formula, space group, method, V/N [Å^3/atom], experiment
PtCu2, "I41/amd, tetragonal", r2SCAN+rVV10, 12.7, -
SrGaIrO6, "P312, trigonal", r2SCAN, 13.7, -
LiBC, "P63/mmc, hexagonal", r2SCAN+rVV10, 7.6, -
srilankite ZrTi2O6, -, HSE06, 10.4, -
Fe2Co21B6, "Fm-3m, cubic", r2SCAN, 9.7, -
Tm2V2O7, "Fd-3m, cubic", r2SCAN, 11.0, -
La9InTe14, "P1, triclinic", r2SCAN+rVV10, 36.6, -
Sr7AgZr8(BO3)16, P-1, r2SCAN0, 11.9, -
ZrTi5C3, "C2/m, monoclinic", r2SCAN, 13.8, -
CuAu3, "Pm-3m, cubic", r2SCAN, 16.1, volume = 17.07 Å³/atom (diffraction)
Sr3Zr2O7, "Fmm2, orthorhombic", HSE06, 14.9, -
Cu2CdSiSe3S, "Cm, monoclinic", HSEsol, 21.1, -
Th2Al3Si4, "Cmce, orthorhombic", r2SCAN, 19.0, -
TiV2Si6, C222, r2SCAN, 13.0, -
Ba2Ta8O11, "I4/mmm, tetragonal", r2SCAN, 13.6, -
InAl2N3, Cmc21, r2SCAN+rVV10, 11.8, -